Task: estimate the r²SCAN0 result for ordered In0.625Al0.25Ga0.125Te (C2, #5).
Answer: calculated band gap 1.55 eV

As measured, PtTe (R-3m) has a = 3.953, c = 19.794 Å (single crystal, 200 K, single-crystal X-ray diffraction).
Task: estimate the DFT (PBEsol) result for PtTe (R-3m, #166).
Answer: lattice constant a 3.977 Å and lattice parameter c 19.72 Å

Task: estimate the PET-MAD-S 1.6 (machine-learned potential) result for ScInAlN3 (P3m1, #156).
Answer: VRH shear modulus G 134.4 GPa, polycrystalline Young's modulus (Hill) 334.4 GPa, second-order elastic constant C11 418.7 GPa, second-order elastic constant C12 139.5 GPa, second-order elastic constant C13 94.74 GPa and second-order elastic constant C33 462.0 GPa

Task: estimate the PET-MAD-S 1.6+D3(BJ) (machine-learned potential) result for SnGe2S3Se3 (P31m, #157).
Answer: K0 42 GPa

Task: estimate the revTPSS result for ordered SrCaSn0.25Ge0.75 (Pm, #6) (remark: doubtful: it includes the strain energy of another functional's geometry).
Answer: E_form -0.68 eV per atom

Q: What does DFT (PBEsol) give for Cu substituting for Ag (9-fold site) in MgYAg (P31m) (1 in 9)?
A: The ΔE_sub is 0.35 eV.

Task: estimate the DFT (PBEsol) result for the point defect Bi_{Ge} (site 4 of 4) in SnSi5Ge6 (Pmm2, #25) (substitution level 1/12) (remark: doubtful).
Answer: ΔE_sub 1.22 eV

Task: estimate the vdW-DF-cx result for In2AlP2As (Imm2, #44).
Answer: calculated widest DOS gap near the Fermi level EF 1.106 eV and calculated electronic gap between occupied and empty levels 1.106 eV